Computed values

dhcp palladium | PET-MAD-S 1.6 (machine-learned potential) | Voigt–Reuss–Hill shear modulus 39.94 GPa | aggregate Young's modulus Y (VRH) 111.2 GPa | elastic stiffness coefficient c11 231.6 GPa | elastic stiffness coefficient c12 160.6 GPa | elastic stiffness coefficient c13 124.8 GPa | elastic stiffness coefficient c33 258.3 GPa [measured: Pd (Fm-3m): Young's modulus 124 GPa (298 K); Pd (fcc, Fm-3m): shear modulus 48 GPa (293 K)]
zirconium platinum sulfide Zr₂PtS₆ (P3̄m1) | r2SCAN+rVV10 (remark: doubtful: it includes the strain energy of another functional's geometry) | E_form -1.4 eV/atom
C₇H₄Br₂O (P2₁/m), under biaxial strain of +3% in the (010) plane | PET-MAD-S 1.6+D3(BJ) (machine-learned potential) | average volume per atom 13 A^3/atom [measured: unstrained C7H4Br2O (P21/m): volume 12.96 Å³/atom (123 K, diffraction)]
Be₂Ge₂PSbAs₂ (P1), P1 site ordering, fraction of unlike pairs = 58% | MACE-MPA-0 (machine-learned potential) | E_form -0.1 eV/atom
SrAlGeH (P3m1), +2% biaxial strain in the (10-10) plane | r2SCAN | calculated Eg 0.8 eV
lead bismuth sulfide PbBi₂S₄ (Cmcm) | PBEsol | strong optical absorption onset E_onset at 10 μm⁻¹ 1.558 eV | reflectivity at 589 nm 52.36 % | real part of the complex refractive index at 589 nm 5.609 | real part of the complex refractive index at 193 nm 1.036 | extinction coefficient k at 193 nm 1.656
tungsten arsenide WAs (P4/nmm), in the WSi lattice | r2SCAN | bulk modulus K 336 GPa
Sn4GaS8 (F-43m) | PBEsol | E_form -0.4 eV/atom
BeAsP (Pna21) | mBEEF | direction-averaged hole mass mh (harmonic mean) 0.592 mₑ
Cd7S6Te (R-3m) | r2SCAN | E_form -0.6 eV/atom
Sc2Ag2Cu2InGa (P-4m2) | vdW-DF3-opt1 | average volume per atom 17 A^3/atom
Al₇P₅Sb₂ (R3m) | optB88-vdW | direction-averaged hole mass mh (harmonic mean) 0.306 mₑ
platinum silver fluoride PtAgF₆ (R3̄), uniaxial strain ∥ [11̄00]: +2% | PBEsol | calculated Eg 0.0 eV
C₂HgN₂Se₂ (P2₁/c), uniaxial strain ∥ [010]: -2% | HSEsol | calculated Eg 3.1 eV
ZrCoSi (Pnma), +3% biaxial strain in the (100) plane | r2SCAN | maximum distance from Co to its first-shell neighbors 2.571 angstrom | out-of-plane strain ε⊥ for the (100) orientation -1.859 %
CrPt₄Ni₃ intermetallic (I4/mmm) | LDA | bulk modulus K 275 GPa